First-principles data

Task: estimate the GGA-PBEsol result for intermetallic MnCoNi₄ [Pmm2, orthorhombic] (at 10 GPa).
Answer: volume 10.0 Å³/atom

Measurements on unstrained Al4SiC4 (P63mc) find a volume of 11.20 Å³/atom (298 K, diffraction).
Task: estimate the PET-OMAD-S (machine-learned potential) result for Al4SiC4 [P63mc] (-1.5% biaxial strain in the (0001) plane).
Answer: volume 10.9 Å³/atom

Q: What does r2SCAN meta-GGA give for chalcopyrite CuGaS2 [I-42d] (+0.75% biaxial strain in the (001) plane)?
A: The energy relative to the unstrained cell is 0.676 meV/atom and the mean in-plane stress, positive in tension is 0.766 GPa.

Q: What does PET-OMat-S (machine-learned potential) give for Al1 H1 Na1 Sb1 [P6₃mc, hexagonal]?
A: The lowest optical phonon at the zone centre (negative if imaginary) is 40.25 cm⁻¹.

Task: estimate the PET-OMAD-S (machine-learned potential) result for VTaNbIr [F-43m] (remark: without LO-TO splitting).
Answer: highest zone-center phonon 242 cm-1

Task: estimate the HISS result for intermetallic W₂Rh [Fd3̄m, cubic] (remark: without LO-TO splitting).
Answer: highest zone-center phonon 223 cm-1

Q: What does PET-OMAD-S+D3(BJ) (machine-learned potential) give for S4 Se1 Te1 Zn6 [Cm, monoclinic]?
A: The lowest optical phonon at the zone centre (negative if imaginary) is 53.45 cm⁻¹.

Q: What does DFT-LDA give for intermetallic Ca₄Zn₂NiRu₃ [Cm, monoclinic]?
A: The computed band gap is 0.00 eV.

As measured, ZnGeN2 (Pna21) has a band gap of 3.4 eV (vapor-liquid-solid grown, photoluminescence).
Task: estimate the Hartree-Fock result for β-NaFeO2-type zinc germanium dinitride.
Answer: computed band gap 11.02 eV

Q: What does HSE06 hybrid DFT give for ordered In₀.₅Al₀.₅P₀.₅As₀.₅ [Pmm2, orthorhombic] (+0.75% uniaxial strain along [001])?
A: The computed smallest direct gap is 1.617 eV, the energy relative to the unstrained cell is 0.295 meV/atom and the uniaxial stress, positive in tension is 0.522 GPa.

Task: estimate the BEEF-vdW result for RhIrAl2 [Fm-3m].
Answer: formation energy -1.03 eV/atom

Q: What does HISS give for lanthanum gold oxide (LaAuO) [P4/nmm, tetragonal]?
A: The computed band gap is 0.38 eV.

Q: What does LDA (VWN) give for niobium(IV) telluride (NbTe₂) [R3m, rhombohedral]?
A: The density of states within about 0.2 eV of the Fermi level is 0.975 states/eV per atom and the mean Fermi velocity is 2.469 10⁵ m/s.

Experiment gives unstrained Fe3Sn (P63/mmc) a saturation moment per atom of 1.7 μB (single crystal, 2 K, SQUID magnetometry).
Q: What does AM05 give for D019 Fe₃Sn (+5.4% shear strain between [11-20] and [0001])?
A: The magnetic moment is 1.76 μB/atom.

Task: estimate the HSE06 hybrid DFT result for intermetallic ScZrW₄ [F4̄3m, cubic] (-0.75% biaxial strain in the (111) plane).
Answer: lowest optical phonon at the zone centre (negative if imaginary) 140.1 cm⁻¹

Task: estimate the HSE06 hybrid DFT result for BaLaRu2Ge2 [P4mm].
Answer: density of states within about 0.2 eV of the Fermi level 0.523 states/eV per atom, shear modulus (Hill average) 30.27 GPa, Young's modulus (Hill average) 72.56 GPa, elastic constant C11 152.3 GPa, elastic constant C12 49.02 GPa and elastic constant C13 17.59 GPa

Task: estimate the r²SCAN+D3(BJ) result for LaHBr2 [R3m].
Answer: electron effective mass 1.93 m_e

Task: estimate the r2SCAN meta-GGA result for Hg3ZnS3Se [P3m1] (on the lattice of Cd3ZnS3Se).
Answer: mean distance to the nearest neighbour 2.475 Å and mean distance from the Hg site to its 4 nearest neighbours 2.566 Å

Q: What does MS2 give for intermetallic IrAl₅ [Pmmm, orthorhombic]?
A: The density of states within about 0.2 eV of the Fermi level is 0.360 states/eV per atom.

Task: estimate the HSE06 hybrid DFT result for Sr2NiO3 [Immm].
Answer: magnetic moment 0.00 μB/atom

Task: estimate the DD-RSH-CAM result for Tl2Ga3P3S3 [Pm].
Answer: computed band gap 1.66 eV

Q: What does HSE06 hybrid DFT give for niobium chromium silicide (NbCr₂Si) [Ama2, orthorhombic]?
A: The computed band gap is 0.00 eV.

Q: What does HSE06 hybrid DFT give for rubidium calcium thorium oxide (Rb₂CaThO₄) [P2/m, monoclinic] (+2.4% biaxial strain in the (010) plane)?
A: The computed band gap is 4.43 eV.

Q: What does GGA-PBEsol give for Cl4 Fr2 I1 Nb1 Se1 [I4mm, tetragonal]?
A: The electron effective mass is 2.08 m_e.

Task: estimate the r2SCAN meta-GGA result for indium sulphide (In₂S₃) [R3̄c, rhombohedral] (+4.5% shear strain between [0001] and [1-100]).
Answer: lowest optical phonon at the zone centre (negative if imaginary) 62.99 cm⁻¹

In the lab, PtAl2 (Fm-3m) shows a volume of 17.20 Å³/atom (diffraction).
Task: estimate the GGA-PBEsol result for CaF2-type platinum dialuminide.
Answer: volume 17.1 Å³/atom

Task: estimate the HISS result for cadmium carbide (Cd₂C) [Fm3̄m, cubic].
Answer: density of states within about 0.4 eV of the Fermi level 0.042 states/eV per atom and highest zone-centre vibration of the computed cell 425.9 cm⁻¹

Q: What does GGA-PBEsol give for intermetallic BaPtCdSn₂ [Imm2, orthorhombic]?
A: The density of states within about 0.2 eV of the Fermi level is 0.457 states/eV per atom, the shear modulus (Hill average) is 22.95 GPa, the Young's modulus (Hill average) is 61.60 GPa, the Poisson's ratio (Hill average) is 0.342, the longitudinal speed of sound in a polycrystal is 3.316 km/s and the transverse speed of sound in a polycrystal is 1.624 km/s.

Q: What does GGA-PBEsol give for intermetallic RuPt₂ [P3̄m1, trigonal]?
A: The volume is 14.5 Å³/atom.

Task: estimate the GGA-PBEsol result for Cs6OTe2 [Fm-3m].
Answer: elastic constant C44 9.11 GPa, Poisson's ratio (Hill average) 0.230, longitudinal speed of sound in a polycrystal 2.278 km/s, transverse speed of sound in a polycrystal 1.350 km/s and elastic Debye temperature 129.2 K

Q: What does r2SCAN meta-GGA give for Br4 Cl2 Cs1 Li1 Zr1 [C2, monoclinic]?
A: The mean distance from the Zr site to its 6 nearest neighbours is 2.586 Å.

Task: estimate the r2SCAN meta-GGA result for Ga5N4Sb [Cm] (remark: without LO-TO splitting).
Answer: highest zone-center phonon 609 cm-1